Computed values

- AgSrSi (space group P6$_{3}$/mmc), K incorporated on the Sr sublattice (KSr), substituted fraction x = 1/8: r²SCAN DOS within ~0.4 eV of E$_{F}$ 0.697 states/eV per atom
- ordered Li$_{3}$Ta$_{0.5}$Nb$_{0.5}$O$_{4}$ (space group Pm): GGA-PBEsol G$_{Hill}$ 22.47 GPa, isotropic Young's modulus in the Voigt–Reuss–Hill (VRH) scheme 59.15 GPa, highest Γ-point phonon frequency of the simulation cell 831.5 1/cm, mixing enthalpy with respect to Pmn21 Li$_{3}$NbO$_{4}$ and Pmn21 Li$_{3}$TaO$_{4}$ -0.001 meV per atom, Poisson's ratio (Voigt–Reuss–Hill average) 0.316, polycrystalline longitudinal sound velocity 4.495 km s⁻¹
- PbSeO4 (space group P21/c), (001) surface, 10.5 Å film: HISS+SOC EA 3.64 eV
- vanadium disulfide (space group Cmce): r²SCAN+D3(BJ) calculated VBM–CBM gap 0.00 eV
- AlSrSiH, (11$\bar{2}$0)-oriented slab, t ≈ 8 Å, outermost H atoms replaced with F: HSE EA 3.04 eV
- Ti4CP2N (space group P-3m1): r²SCAN a-axis lattice constant 3.174 Å, cell length c 11.34 Å
- Rh$_{6}$SrAs$_{4}$ (space group P$\bar{6}$m2), Ge incorporated on the As sublattice (GeAs) (9-fold site), substituted fraction x = 1/12: r²SCAN substitution energy E$_{sub}$ -0.31 eV
- Pb4S3Se (space group P2/m): r²SCAN+rVV10 a-axis lattice constant 8.476 Å, length of lattice vector b 5.992 Å, cell length c 9.477 Å
- AcLaTl2Te3Se (space group Pm): HSE G$_{Hill}$ 15.63 GPa, isotropic Young's modulus in the Voigt–Reuss–Hill (VRH) scheme 38.94 GPa, mixing enthalpy with respect to P2/m AcLaTl$_{2}$Se$_{4}$ and P2/m AcLaTl$_{2}$Te$_{4}$ 7.211 meV per atom, Poisson's ratio (Voigt–Reuss–Hill average) 0.246, polycrystalline longitudinal sound velocity 2.630 km s⁻¹, shear sound speed (polycrystalline) 1.527 km s⁻¹
- filled skutterudite Fe$_{4}$ThP$_{12}$, neutral P antisite on the Fe site (PFe), 34-atom cell, chemical potentials of the pure elements: TPSS (remark: doubtful: it includes the strain energy of another functional's geometry) formation energy E$_{f}$ 5.06 eV
- Zn$_{2}$CdS$_{2}$Te (space group P3m1), (11$\bar{2}$0)-oriented surface, 10.2 Å slab: Stillinger-Weber (force field) γ$_{surf}$ 0.82 J/m²
- In$_{2}$Pd$_{3}$As (space group Cmc2$_{1}$), (100)-oriented surface, 17.4 Å slab: BEEF-vdW (remark: doubtful: the cells may differ in a second way, such as a distortion that only some of them made, so their differences needn't come from the stated change) DOS within ~0.2 eV of E$_{F}$ 0.420 states/eV per atom
- nickel diselenide (space group P$\bar{3}$m1), 2D sheet, 2-layer slab: HSE06+D3(BJ) calculated VBM–CBM gap 0.00 eV
- In3AlP3As (space group R3m): r²SCAN+D3(BJ) calculated widest DOS gap near the Fermi level E$_{F}$ 1.142 eV, calculated ε(lowest unoccupied) − ε(highest occupied) 1.142 eV
- silver indium selenide (space group P2$_{1}$): r²SCAN mean nearest-neighbour (NN) distance of selenium for a coordination number of 4 2.641 Å
- GaRh$_{3}$ (space group I4/mmm), (100)-oriented surface, 3.8 Å slab: GGA-PBEsol DOS within ~0.2 eV of E$_{F}$ 1.546 states/eV per atom
- Zn$_{3}$Be$_{3}$SeTe$_{5}$ (space group P3m1), Mg incorporated on the Be sublattice (MgBe) (site 1 of 3), substituted fraction x = 1/9: GW (G0W0@r²SCAN) calculated widest DOS gap near the Fermi level E$_{F}$ 2.273 eV, calculated ε(lowest unoccupied) − ε(highest occupied) 2.273 eV
- Fe2Co2PtNi (space group P-3m1), (10-10) surface, 14.0 Å film: HSEsol DOS within ~0.2 eV of E$_{F}$ 0.215 states/eV per atom, DOS spin polarization near E$_{F}$ 8.79 %, highest spin magnetic moment among all atomic sites 3.442 μ_B
- zinc metasilicate (space group Ibam): HSE a-axis lattice constant 9.399 Å, length of lattice vector b 10.90 Å, cell length c 5.470 Å
- Fe7Si (space group I4/mmm), (100) surface, 9.8 Å film: HSE (remark: doubtful) WF 4.80 eV
- ordered W$_{0.25}$Mo$_{0.75}$C (space group Pmn2$_{1}$): PET-OMAD-S (machine-learned potential) enthalpy of formation -0.23 eV per atom
- Sn$_{3}$Ag$_{2}$Se$_{8}$ (space group C2/m), (110)-oriented surface, 13.0 Å slab: LDA E$_{vac}$ − E$_{VBM}$ 5.45 eV
- Sc5In2Al (space group I4/mmm), (100) surface, 4.5 Å film: GGA-PBEsol WF 3.27 eV
- BiCdRbBr$_{2}$Cl$_{4}$ (space group C2): LAK calculated VBM–CBM gap 4.40 eV
- Al$_{2}$AgAu$_{2}$Sr (space group P$\bar{3}$m1): PET-OMat-S (machine-learned potential) G$_{Hill}$ 32.12 GPa, isotropic Young's modulus in the Voigt–Reuss–Hill (VRH) scheme 82.74 GPa, elastic stiffness c11 136.5 GPa, elastic stiffness c12 62.18 GPa, elastic stiffness c13 34.80 GPa, elastic stiffness c33 80.65 GPa
- ordered Mg$_{0.5}$Cd$_{0.5}$Te (space group C2/m): LDA (remark: doubtful: the average over energy may be far from the value at the Fermi level itself, and can even change the other way) DOS within ~0.4 eV of E$_{F}$ 0.362 states/eV per atom
- ZnReF6 (space group R-3), Cd substituting for Zn, 1 in 4: LDA total spin magnetic moment of the cell 12 μ_B, highest spin magnetic moment among all atomic sites 2.302 μ_B
- Nb2Mn3Ge (space group R-3m), neutral Ge vacancy, 24-atom cell, from the pure elements: revTPSS (remark: doubtful: it includes the strain energy of another functional's geometry) formation energy E$_{f}$ 4.85 eV
- CaF2 (space group Fm-3m), Nb substituting for Ca, 12.5% Nb: HSE (remark: doubtful: a missing or small moment may come from starting with too little spin, or none) total spin magnetic moment of the cell 1 μ_B, highest spin magnetic moment among all atomic sites 0.789 μ_B
- Heusler HfNi2Al (space group Fm-3m), (110) surface, 10.6 Å film: r²SCAN DOS within ~0.2 eV of E$_{F}$ 0.575 states/eV per atom
- ordered Mg$_{0.5}$Zn$_{0.5}$SiO$_{3}$ (space group C2/c), (001)-oriented surface, 7.4 Å slab: N12 EA 3.36 eV
- SrTeV$_{2}$O$_{8}$ (space group C2/m): r²SCAN+rVV10 cell volume per atom 15.2 Å^3/atom [observed: SrTeV2O8 (P-1): volume 14.86 Å³/atom (293 K, diffraction)]